Simulation summary

crystal  space group  theory  volume [Å³/atom]  experiment
GaAlN2  P3m1  r²SCAN+rVV10  10.8  -
LuGa11Si36C36N12  Cm  r2SCAN  10.6  -
argyrodite Ag8GeS6  -  HSE06  20.6  volume 19.99 Å³/atom (diffraction)
intermetallic TcCo5Ga2  I4/mmm  r2SCAN  11.9  -